Computed values

crystal; space group; case; functional; remark; result; lab value
LiBiBa6N2; P-6m2; -; AM05; -; calculated energy band gap 0.00 eV; -
BaSrCa2F8; P2/m; -; DFT-PBEsol; -; E_mix (ref. BaCaF4 and SrCaF4, both R-3m) 5.714 meV/atom; -
Bi2Sb4Se9; -; sheet; DFT-HSE06; -; ionization energy 5.92 eV; -
CoNi3Ag4Cu8; P3m1; -; PET-OMat-S (machine-learned potential); -; heat of formation 0.17 eV per atom; -
Hf3Zr3Al2N2; Amm2; neutral Hf-on-Zr antisite (14-fold site), 30-atom cell, from the pure elements; DFT-PBEsol; -; defect formation energy 0.05 eV; -
Hg2P3Cl (001); C2/c; film thickness 7.5 Å; DFT-PBEsol; doubtful: a missing or small moment may come from starting with too little spin, or none; ionization energy 5.29 eV; -
K2Mg2SbAs; C2/c; Se substituting for As, 1 in 4; DFT-r2SCAN; -; "cell parameter a 9.417 Å; b-axis length 16.02 Å; c 6.677 Å; mean distance between the dopant and its 4 nearest neighbours 2.772 Å; ΔV_atom/V_atom 1.468 %"; -
TaZrTe2S2; P2/m; -; vdW-DF-cx; -; V/N 24.2 Å3/atom; -
alpha-quartz SiO2; P3_121; neutral vacancy on the O sublattice (V_{O}), 27-atom cell, O-rich growth conditions; DFT (LDA); doubtful: it includes the strain energy of another functional's geometry; defect formation energy 5.73 eV; -
ordered GaAs0.8Sb0.2; Cm; neutral vacancy on the As sublattice (V_{As}) (site 4 of 4), 30-site supercell; DFT-PBE; -; calculated energy gap between occupied and unoccupied states 0.000 eV; -
MoSiC2; P6_3mc; neutral vacancy on the C sublattice (V_{C}) (next to 3 Mo and 1 Si), 32-site supercell; DFT-PBE; -; near-Fermi-level density of states (DOS, window half-width ≈ 0.4 eV) 0.474 states/eV per atom; -
rammelsbergite (NiAs2); -; (010) surface, film thickness 8.6 Å; DFT (LDA); -; electron work function 5.13 eV; -
beta1-Ni3Si; -; Mn substituting for Ni (Mn_{Ni}), on 1 of 24 sublattice sites; MACE-MPA-0 (machine-learned potential); -; energy of substitution 0.30 eV; -
2H-WS2; P6_3/mmc; sheet, 5 layers thick; rev-vdW-DF2; -; calculated minimum direct band gap 1.820 eV; WS2 (P63/mmc): smallest direct gap = 1.97 eV (roughly, as the A exciton's energy, at an unstated temperature, by spectroscopic ellipsometry, on exfoliated multilayer flakes)
PbSn4SeTe4; Fmm2; Sb substituting for Te (site 2 of 4), 1 in 12; DFT-PBE; doubtful: the k-mesh, or the interpolation on it, may be too coarse; "cell parameter a 6.279 Å; b-axis length 6.408 Å"; -
NaSc3HgSb3As; R3m; -; vdW-DF-C09; doubtful: it includes the strain energy of another functional's geometry; heat of formation -0.33 eV per atom; -
4H-Ag; P63/mmc; (10-10) surface, 9.9 Å film; DFT-PBEsol; -; near-Fermi-level density of states (DOS, window half-width ≈ 0.2 eV) 0.286 states/eV per atom; -
Zr2WTiSe8; P2/m; sheet, 1L; vdW-DF-cx; doubtful: it includes the strain energy of another functional's geometry; heat of formation -0.95 eV per atom; -
ε-Ti2N; P42/mnm; (100) surface, 12.4 Å film; DFT-PBE; -; surface formation energy 2.77 J m-2; -
AlGa3Te2SeS; -; sheet; revPBE+D3; doubtful; ionization energy 4.64 eV; -
LaYBi2Se4; P4/mmm; -; DFT-PBE; doubtful: the cell and its end members may not have kept one structure; E_mix (ref. LaY3Se4 and LaBi3Se4, both Pm-3m) 45.82 meV/atom; -
HfRh3; Pm-3m; Zr substituting for Hf, 1 in 8; DFT-r2SCAN; -; near-Fermi-level density of states (DOS, window half-width ≈ 0.4 eV) 0.796 states/eV per atom; -
CoNiSi4; Pmmn; Cu substituting for Co (Cu_{Co}), on 1 of 4 sublattice sites; DFT-PBEsol; -; near-Fermi-level density of states (DOS, window half-width ≈ 0.4 eV) 0.202 states/eV per atom; -
D0a MoNi3; -; -; DFT-PBEsol; -; near-Fermi-level density of states (DOS, window half-width ≈ 0.2 eV) 0.780 states/eV per atom; -